Calculated properties

revPBE+D3(BJ) run on ordered In0.5Ga0.5Se (R3m, rhombohedral) finished: volume per atom = 26.0 Å^3/atom
PBE run on galena (lead sulphide), (110)-oriented surface, thickness t = 10.6 Å (remark: doubtful: the gap is so narrow that the bands may be crossed or inverted) finished: theoretical band-gap energy = 0.09 eV; vs experimental value: bulk PbS (Fm-3m): band gap 0.41 eV (powder, diffuse reflectance)
PBE+D3(BJ) run on scandium(III) telluride (Sc2Te3) (R-3m, rhombohedral), atomically thin sheet, 2-layer slab finished: CBM depth below vacuum = 4.84 eV
r2SCAN+D3(BJ) run on MoTaS3Se (P3m1, trigonal) (remark: doubtful) finished: DOS within ~0.4 eV of EF = 0.334 states/eV per atom